Calculated properties

[GW (G₀W₀@PBEsol)] cubic aluminum phosphide: theoretical band gap = 2.24 eV; vs experiment: band gap 2.45 eV (300 K, indirect absorption edge)
[PBE] HfTi2N3 in I4/mmm, tetragonal, neutral vacancy on the N sublattice (next to 1 Hf and 5 Ti), 30-atom host supercell: density of states within about 0.4 eV of the Fermi level = 0.411 states/eV per atom
[PBE+D3(BJ)] HfZr2SnSe8 in C2/m, sheet, 1 layer: ionization energy = 5.65 eV
[r2SCAN+D4] C (carbon) in Fd-3m, cubic, neutral C self-interstitial, 32-atom host supercell: net spin moment of the cell = 2 μB, largest spin moment on one atom = 0.267 μB
[r2SCAN+SOC] Hf2ZrCN2 in P3m1, trigonal, Ti-on-Hf substitution (next to 3 C and 3 N), 1 in every 8 substituted: density of states within about 0.4 eV of the Fermi level = 0.281 states/eV per atom
[revPBE] Au9Cd3SnPb2 in R3, rhombohedral: density of states within about 0.4 eV of the Fermi level = 0.320 states/eV per atom
[HSEsol] Cr4O4BrCl3, sheet: largest spin moment on one atom = 2.458 μB
[PBE] K2NiF4-type Ba2RuO4 in I4/mmm, tetragonal, (0 0 1) facet, film thickness 6.7 Å: theoretical band gap = 0.00 eV
[r2SCAN+D3(BJ)] Sn2SSe3 in Pm, sheet, 3 layers (remark: doubtful): ionization energy = 6.38 eV
[PBEsol] TiNbAlC in P-3m1, trigonal, (11-20) facet, film thickness 6.1 Å: density of states within about 0.2 eV of the Fermi level = 0.719 states/eV per atom
[PBE] Hf3S5Se in P3m1, P substituting for S (site 1 of 5), 1 in 20 (remark: doubtful): theoretical widest gap near the Fermi level = 0.349 eV; vs experiment: undoped Hf3S5Se (alloy, P-3m1): band gap 1.73 eV (300 K, optical absorption edge)
[r2SCAN] TiSSe, sheet: density of states within about 0.4 eV of the Fermi level = 0.160 states/eV per atom
[HSE06@PBE] KSbS2 in C2/c, (001) surface, 11.9 Å film: electron affinity = 3.08 eV
[PBEsol] Cd2SeTe in R3m, rhombohedral, (11-20) facet, film thickness 8.9 Å: mean distance to the nearest neighbour = 2.644 Å, distance between the film's outermost nuclei = 7.499 Å, shortest distance between two atoms = 2.587 Å
[PBEsol] Ni2CdO4 in I4_1/a, tetragonal: density of states within about 0.4 eV of the Fermi level = 0.335 states/eV per atom, spin polarisation near the Fermi level = 53.77 %, largest spin moment on one atom = 0.693 μB
[AM05] LuScTaNbO8 in P2, monoclinic (remark: doubtful: it includes the strain energy of another functional's geometry): formation energy = -3.15 eV/atom
[LDA] Mo3SSe4Te in Cm, monoclinic: hole mass (harmonic mean over directions) = 0.945 m_e
[r2SCAN] YGe3 in Cmcm, orthorhombic: density of states within about 0.2 eV of the Fermi level = 0.292 states/eV per atom
[rev-vdW-DF2] CdPSe3 in R-3, rhombohedral, atomically thin sheet, 2L: ionization energy = 5.84 eV
[PBE+D3(BJ)] 3R-MoSSe in R3m, rhombohedral, atomically thin sheet, thickness 1 layer: theoretical smallest direct gap = 1.660 eV
[PBE+D3(BJ)] BiSbS3 in Cm, monoclinic, atomically thin sheet, thickness 1 layer: theoretical smallest direct gap = 1.470 eV
[PBE] SnGeO4 in P2_1/c, monoclinic, (0 0 1) facet, film thickness 10.3 Å: mean distance to the nearest neighbour = 1.884 Å, distance between the film's outermost nuclei = 9.637 Å, shortest distance between two atoms = 1.769 Å
[PET-OMat-S (machine-learned potential)] HfTa2Si6 in C222, orthorhombic, neutral vacancy on the Si sublattice (10-fold site), 36-atom host supercell, chemical potentials taken from the elemental phases: formation energy = 1.79 eV
[r2SCAN] HfZr2S6 in P-3m1, trigonal, (11-20) facet, film thickness 9.4 Å: surface energy = -0.16 J/m2